Computed values

According to r²SCAN+rVV10, monoclinic B2 F2 O3 Pb1 (space group P21) has an atomic volume of 10.0 Å^3/atom.
At the r²SCAN+rVV10 level, Cs2SnI3Br3 (space group Fmm2) shows an E_form of -1.26 eV atom⁻¹.
At the r²SCAN+U+rVV10 level, cubic thallium vanadium iodide (Tl6VI8) (space group Fm-3m) shows a ρ of 5.84 g/cm³ and an E_compound − E_competing phases of 56 meV per atom.
According to HSE06, layered Li2MnO3 (space group C2/m) has a theoretical band-gap energy of 4.10 eV. In the lab, it shows an optical gap of 2.03 eV (roughly, at an unstated temperature, from the optical absorption edge).
According to r²SCANh, rhombohedral strontium lead selenide (SrPbSe2) (space group R-3m) has an atomic volume of 30.2 Å^3/atom.
According to PBE0, rhombohedral Br1 F6 K1 (space group R-3) has a theoretical lowest direct bandgap of 6.32 eV, a ρ of 2.36 g/cm³ and an E_compound − E_competing phases of -23 meV per atom.
At the r2SCAN level, rhombohedral lanthanum yttrium nitride (LaYN2) (space group R-3m) shows an E_form of -1.70 eV atom⁻¹.
At the r²SCAN+U level, tetragonal chromium oxide (CrO) (space group P4/mbm) shows an atomic volume of 11.1 Å^3/atom.
According to r2SCAN, Ba2SrNb2O8 (space group P21/m) has an E_form of -3.15 eV atom⁻¹.
At the r²SCAN+U+rVV10 level, rhombohedral iron molybdenum chloride (FeMoCl6) (space group R3) shows an E_form of -1.13 eV atom⁻¹.
At the PBE level, Ca2Ni3Os3B4 (space group Imm2) shows a magnetic moment of 0.00 μB/atom.
According to PBE, tetragonal lithium zinc chromium oxide (Li2ZnCr2O8) (space group P-4) has an atomic volume of 14.6 Å^3/atom.
According to r²SCAN+rVV10 with independent particles and HSE06's gap, orthorhombic Cl1 I4 In1 Sn2 (space group Fmm2) (gap: HSE06, wavelength: 589, thickness: 500) has an ε∞ (IPA) of 7.15.
At the r2SCAN level, tetragonal potassium silver barium telluride (KAg2BaTe4) (space group I4mm) shows a ρ of 5.92 g/cm³, an E_compound − E_competing phases of -6 meV per atom, a cohesive energy of 3.08 eV atom⁻¹ and an electronic DOS g(EF) of 0.24 per eV per atom.
At the r2SCAN level, cubic intermetallic ZrPtSn (space group F-43m) shows an atomic volume of 21.6 Å^3/atom.
At the r2SCAN level, NaPd2Zn3 (space group P6/mmm) shows a magnetic moment of 0.00 μB/atom.